MgMoN2 (P63/mmc), +2.4% biaxial strain in the (11-20) plane; PBEsol (remark: without LO-TO splitting); highest phonon wavenumber at q = 0 (without LO–TO splitting): 746 cm⁻¹
ScPdPtZn (F-43m); LDA (remark: without LO-TO splitting); highest phonon wavenumber at q = 0 (without LO–TO splitting): 259 cm⁻¹
NbGe2 (niobium digermanide) (No. 139), lattice fixed to that of WGe2; PET-OMAD-S (machine-learned potential) (remark: without LO-TO splitting); highest phonon wavenumber at q = 0 (without LO–TO splitting): 235 cm⁻¹
MgTe (magnesium telluride) (No. 166), (0001) biaxial strain, ε = +1%; LDA (remark: without LO-TO splitting); highest phonon wavenumber at q = 0 (without LO–TO splitting): 260 cm⁻¹
chalcopyrite cadmium silicon diarsenide (No. 122), +1.5% shear, axes [110] and [001]; HSE06 (remark: without LO-TO splitting); highest phonon wavenumber at q = 0 (without LO–TO splitting): 396 cm⁻¹
CaLaAsSe (R3m); PBEsol (remark: without LO-TO splitting); highest phonon wavenumber at q = 0 (without LO–TO splitting): 212 cm⁻¹
TiIrPt (P63/mmc); PET-OMAD-S (machine-learned potential) (remark: without LO-TO splitting); highest phonon wavenumber at q = 0 (without LO–TO splitting): 276 cm⁻¹
Ni3InAl2 (No. 123); PBEsol (remark: without LO-TO splitting); highest phonon wavenumber at q = 0 (without LO–TO splitting): 352 cm⁻¹
PtIr2 (P-3m1); PET-OMAD-S (machine-learned potential) (remark: without LO-TO splitting); highest phonon wavenumber at q = 0 (without LO–TO splitting): 191 cm⁻¹
ordered In0.5Ga0.5P0.25Sb0.75 (No. 8); PBEsol (remark: without LO-TO splitting); highest phonon wavenumber at q = 0 (without LO–TO splitting): 328 cm⁻¹
H4ZnO2Br2 (C2/m); PBEsol (remark: without LO-TO splitting); highest phonon wavenumber at q = 0 (without LO–TO splitting): 3394 cm⁻¹
V5Ge (No. 65), at 15 GPa; r²SCAN (remark: without LO-TO splitting); highest phonon wavenumber at q = 0 (without LO–TO splitting): 369 cm⁻¹
CaCu2C2 (No. 70); MACE-MPA-0 (machine-learned potential) (remark: without LO-TO splitting); highest phonon wavenumber at q = 0 (without LO–TO splitting): 542 cm⁻¹
Sc2ZnGa (No. 123); SG4 (remark: without LO-TO splitting); highest phonon wavenumber at q = 0 (without LO–TO splitting): 283 cm⁻¹
MgZrF6 (R-3); PBEsol (remark: without LO-TO splitting); highest phonon wavenumber at q = 0 (without LO–TO splitting): 646 cm⁻¹
HfS3 (hafnium trisulphide) (No. 11), +3.6% shear, axes [100] and [010]; MACE-MPA-0+D3(BJ) (machine-learned potential) (remark: without LO-TO splitting); highest phonon wavenumber at q = 0 (without LO–TO splitting): 482 cm⁻¹; vs observed: unstrained HfS3 (P21/m): highest zone-centre phonon 525 cm⁻¹ (Bu diatomic S-S stretch, infrared transmission)
PtTe (No. 194); CHGNet 0.3.0 (machine-learned potential) (remark: without LO-TO splitting); highest phonon wavenumber at q = 0 (without LO–TO splitting): 93 cm⁻¹; vs observed: PtTe (R-3m): highest zone-centre phonon 185.1 cm⁻¹ (film, Raman)
CaAuZn2Sn (No. 107); HSE06 (remark: without LO-TO splitting); highest phonon wavenumber at q = 0 (without LO–TO splitting): 169 cm⁻¹
solid hydrogen peroxide (HO) (No. 92), at 4 GPa; r2SCAN+D3(BJ) (remark: without LO-TO splitting); highest phonon wavenumber at q = 0 (without LO–TO splitting): 3283 cm⁻¹
Pb3GeSSe3 (Cm); r²SCAN (remark: without LO-TO splitting); highest phonon wavenumber at q = 0 (without LO–TO splitting): 200 cm⁻¹
K2CaZrS4 (P2/m); HSE06 (remark: without LO-TO splitting); highest phonon wavenumber at q = 0 (without LO–TO splitting): 312 cm⁻¹
B19 VPt (No. 51), uniaxial strain ∥ [010]: -1.6%; HSE06 (remark: without LO-TO splitting); highest phonon wavenumber at q = 0 (without LO–TO splitting): 258 cm⁻¹
KIrSe2 (No. 160); PET-OMat-S (machine-learned potential) (remark: without LO-TO splitting); highest phonon wavenumber at q = 0 (without LO–TO splitting): 210 cm⁻¹
YNi2Si2 (No. 139), (110) biaxial strain, ε = +2%; HSE06 (remark: without LO-TO splitting); highest phonon wavenumber at q = 0 (without LO–TO splitting): 350 cm⁻¹
Zr3PdPt2Zn3In3 (No. 44); PET-OMAD-S (machine-learned potential) (remark: without LO-TO splitting); highest phonon wavenumber at q = 0 (without LO–TO splitting): 205 cm⁻¹
Sr2SCl2 (P-3m1); rVV10 (remark: doubtful: it relaxed to a cell whose proportions differ from the given one's by over 8%; without LO-TO splitting); highest phonon wavenumber at q = 0 (without LO–TO splitting): 220 cm⁻¹
HfZrV10 (C2/m), +1.6% biaxial strain in the (001) plane, other dimensions held; MACE-MPA-0 (machine-learned potential) (remark: without LO-TO splitting); highest phonon wavenumber at q = 0 (without LO–TO splitting): 248 cm⁻¹
BaScSiF (No. 129), (100) biaxial strain, ε = -1.5%; MACE-MPA-0 (machine-learned potential) (remark: without LO-TO splitting); highest phonon wavenumber at q = 0 (without LO–TO splitting): 298 cm⁻¹
ordered Hg0.6Zn0.4Se (No. 160); Stillinger-Weber (force field) (remark: without LO-TO splitting); highest phonon wavenumber at q = 0 (without LO–TO splitting): 319 cm⁻¹
Ga2BNP2 (No. 8); r²SCAN (remark: without LO-TO splitting); highest phonon wavenumber at q = 0 (without LO–TO splitting): 885 cm⁻¹
ordered InP0.4As0.6 (No. 8), at 6 GPa; PET-OMAD-S (machine-learned potential) (remark: without LO-TO splitting); highest phonon wavenumber at q = 0 (without LO–TO splitting): 354 cm⁻¹
Th3P4-type trizirconium tetranitride, (001) biaxial strain, ε = -1%; PBEsol (remark: without LO-TO splitting); highest phonon wavenumber at q = 0 (without LO–TO splitting): 662 cm⁻¹